DFT results

RbLiSnCl6 (P312) (-1.6% biaxial strain in the (0001) plane) was studied in PET-OMat-S+D3(BJ) (machine-learned potential), where its atomic volume equals 29 A^3/atom.

half-Heusler NbIrSn was studied in r²SCAN, where its cell parameter a equals 6.205 angstrom, its ρ equals 11.23 g cm⁻³ and its average nearest-neighbor distance equals 2.687 angstrom. Experiment gives it a = 6.178 Å.

Within PBEsol, TaV₂W₃ (Amm2) (lattice fixed to that of TaNb₂W₃) is found to have an electronic density of states near the Fermi level (within about 0.2 eV) of 0.945 states/eV per atom and a ρ × λ (directional average) of 7.733 10⁻¹⁶ Ω m².

AlGaTe₃ (Cc) (-2% isotropic strain within the (100) plane) was studied in LDA, where its atomic volume equals 29 A^3/atom.